TiMoS3Se (space group P3m1), +1.5% biaxial strain in the (0001) plane, other dimensions held
functional: LDA
density of states within about 0.4 eV of the Fermi level: 0.298 states/eV per atom

K₂TaSbO₆ (space group Fm-3m, no. 225)
functional: GGA-PBE
remark: doubtful
hole mass (harmonic mean over directions): 1.453 m_e

Al₄Te₂SeS (space group P3m1, no. 156)
functional: PBE+D3(BJ)
remark: without LO-TO splitting
top optical phonon: 456 cm⁻¹

Zr₂WVN₄ (space group Cm, no. 8)
functional: WC
calculated band gap: 0.0 eV

PbSi₆C₇ (space group R3m, no. 160), -0.5% biaxial strain in the (0001) plane
functional: GGA-PBEsol
lattice constant a: 3.147 Å
lattice constant c: 54.93 Å
density: 4.862 g/cm³
mean distance to the nearest neighbour: 1.898 Å
shortest distance from Si to its first shell of neighbours: 1.831 Å
longest distance from Si to its first shell of neighbours: 1.920 Å

Ba₂OTe (space group P3m1, no. 156)
functional: SevenNet-0 (machine-learned potential)
lowest optical phonon at the zone centre (negative if imaginary): 30.87 cm⁻¹

low quartz (SiO₂), at 1.5 GPa
functional: LDA
calculated band gap: 5.9 eV
expt.: SiO2 (P3221): optical gap = 8.5 eV (the onset of absorption, not the exciton's peak, at 80 K, by optical absorption, on a single crystal)

TiGeO4 (space group F-43m), on the lattice of SiGeO4
functional: MACE-MPA-0 (machine-learned potential)
lowest optical phonon at the zone centre (negative if imaginary): -290.2 cm⁻¹

Na₂MnF₆ (space group P-3m1, no. 164)
functional: PBE+U
volume: 14 Å³ per atom

Ta₂WN₃ (space group P-62m, no. 189)
functional: MACE-MPA-0 (machine-learned potential)
volume: 11 Å³ per atom

Ba₂RuSnO₆ (space group P4/mmm, no. 123), +1% biaxial strain in the (001) plane, other dimensions held
functional: GGA-PBEsol
mean distance to the nearest neighbour: 2.187 Å
shortest distance from Sn to its first shell of neighbours: 2.026 Å
longest distance from Sn to its first shell of neighbours: 2.098 Å

Li₆LaYP₄ (space group P2/m, no. 10)
functional: GGA-PBE
density: 3.216 g/cm³
mean distance to the nearest neighbour: 2.578 Å
lattice constant a: 6.742 Å
lattice constant b: 4.172 Å
lattice constant c: 7.221 Å
β of the conventional cell: 90.05 °

LaYAl₂O₆ (space group P-3m1, no. 164)
functional: optB88-vdW
mean electron mass: 0.41 electron masses

ScInN2 (space group C2/c)
functional: WC
mean electron mass: 0.20 electron masses

TaWO4 (space group P-421m)
functional: GGA-PBEsol
density of states within about 0.4 eV of the Fermi level: 0.375 states/eV per atom

La₂Ti₂O₇ (space group Fd-3m, no. 227), on the lattice of La2Zr2O7
functional: GGA-PBE
mean electron mass: 0.96 electron masses

SbGa₂AlP₄ (space group P-4m2, no. 115)
functional: MACE-MPA-0 (machine-learned potential)
volume: 23 Å³ per atom

wurtzite BN
functional: PBE+D3(BJ)
elastic constant C33: 1049 GPa
elastic constant C44: 337.6 GPa
Poisson's ratio (Hill average): 0.118
Vickers hardness (empirical estimate): 59.39 GPa
longitudinal speed of sound in a polycrystal: 16.09 km/s
transverse speed of sound in a polycrystal: 10.59 km/s
expt.: Knoop hardness = 3400 kgf/mm² (wurtzite), longitudinal speed of sound = 16000 m/s (wurtzite, orientational average, inelastic X-ray scattering), transverse speed of sound = 11450 m/s (wurtzite, orientational average, inelastic X-ray scattering); BN (F-43m): Poisson's ratio = 0.12 (single crystal, dense-aggregate value from single-crystal elastic constants)

ordered W₀.₇₅Mo₀.₂₅Se₂ (space group Pmm2, no. 25), +1.6% uniaxial strain along [100]
functional: rev-vdW-DF2
remark: doubtful
mean electron mass: 0.77 electron masses

PdPt₂ (space group P-3m1, no. 164)
functional: GGA-PBEsol
lowest optical phonon at the zone centre (negative if imaginary): 72.36 cm⁻¹

wurtzite CdTe (space group P63mc)
functional: AM05
elastic constant C33: 61.37 GPa
elastic constant C44: 10.28 GPa
Poisson's ratio (Hill average): 0.345
longitudinal speed of sound in a polycrystal: 3.055 km/s
transverse speed of sound in a polycrystal: 1.487 km/s
elastic Debye temperature: 151.8 K
expt.: CdTe (zincblende, F-43m): Poisson's ratio = 0.41, longitudinal speed of sound = 3.4 km/s (300 K), transverse speed of sound = 1.7 km/s (300 K), Debye temperature = 160 K (calorimetric, low-temperature limit)

ordered Cd₀.₅Zn₀.₅Se (space group P3m1, no. 156)
functional: GGA-PBE
remark: doubtful
mean electronic relative permittivity: 7.933

GaInAsSb (space group R3m, no. 160), +4.5% uniaxial strain along [0001]
functional: vdW-DF-cx
lowest optical phonon at the zone centre (negative if imaginary): 41.95 cm⁻¹

alpha-NaCoO₂
functional: r²SCAN
calculated band gap: 1.8 eV

InGa2AlO6 (space group R3)
functional: GGA-PBE
lattice constant a: 5.134 Å
lattice constant c: 13.62 Å
density: 6.043 g/cm³
mean distance to the nearest neighbour: 1.950 Å

Al₂BN₃, freestanding sheet
functional: GGA-PBEsol
ionization potential: 5.4 eV

ordered Hf₀.₇₅Zr₀.₂₅N (space group R-3m, no. 166), +2% biaxial strain in the (10-10) plane
functional: GGA-PBE
calculated band gap: 0.0 eV

Sb₂Al₃P₄As (space group R3m, no. 160)
functional: MACE-MPA-0 (machine-learned potential)
energy of formation: -0.2 eV per atom

MnFe₂Ni₉ (space group P4/mmm, no. 123), -0.5% biaxial strain in the (001) plane
functional: GGA-PBEsol
lattice constant a: 3.478 Å
lattice constant c: 10.55 Å
density: 9.042 g/cm³
mean distance to the nearest neighbour: 2.455 Å
shortest distance from Mn to its first shell of neighbours: 2.459 Å
longest distance from Mn to its first shell of neighbours: 2.496 Å

Ba₃Cu₂As₄ (space group C2/m, no. 12)
functional: WC
density of states within about 0.2 eV of the Fermi level: 0.566 states/eV per atom

TiMo₂VTe₈ (space group Pm, no. 6), -1.2% biaxial strain in the (001) plane
functional: PBE+D3(BJ)
volume: 24 Å³ per atom

Hg2SSe (space group R-3m)
functional: GGA-PBEsol
density of states within about 0.2 eV of the Fermi level: 0.443 states/eV per atom
mean Fermi velocity: 5.913 10⁵ m/s
shear modulus (Hill average): 27.10 GPa
Young's modulus (Hill average): 73.65 GPa
elastic constant C33: 113.8 GPa
elastic constant C44: 34.09 GPa